germanium containing 10^20.35 gallium atoms per cm³ as grown in a 10^−3.5 bar hydrogen ambient at 900 °C / VASP (PBEsol with hybrid band edges) / log10 of the p-type carrier density in 1/cm³: 20.35 / log₁₀(compensating charge density/cm⁻³): 14.71
Y3Ni2PdIn3 [P-62m], interstitial H / r2SCAN / binding energy for single-H insertion: 0.86 eV / ΔV on adding one H atom: 1.9 Å3 / change in total magnetization of the cell upon insertion of one H atom: 0.00 Bohr magnetons
Na<sub>4</sub>V<sub>2</sub>O<sub>7</sub> [C2, #5] / r2SCAN / calculated VBM–CBM gap: 3.92 eV
RbNbO<sub>3</sub> (rubidium niobate) [P4mm, #99], (110) face, different surface termination / r2SCAN+rVV10 (remark: may be polar) / E<sub>surf</sub>: 2.82 J m-2
LuRu2Si2 [I4/mmm] / r2SCAN+rVV10 / density ρ: 9.00 g cm⁻³ / decomposition energy ΔE<sub>d</sub> (compound minus competing phases): -113 meV per atom / cohesive energy: 6.45 eV atom⁻¹ / DOS at the Fermi level: 0.43 per eV per atom
CaMo<sub>6</sub>Se<sub>2</sub>S<sub>6</sub> [R-3, #148] / r2SCAN / atomic volume: 19.3 Å3/atom
h-BN [P63/mmc] / HSE06+D3 / formation energy per atom: -1.35 eV atom⁻¹ [experiment: formation enthalpy = -59.97 kcal/mol (hexagonal, 298 K, fluorine combustion calorimetry)]
SmAlO<sub>3</sub> (samarium monoaluminate) [Pnma, #62] / r2SCAN / bulk modulus K: 200 GPa [experiment: bulk modulus = 198 GPa (orthorhombic perovskite, Brillouin scattering)]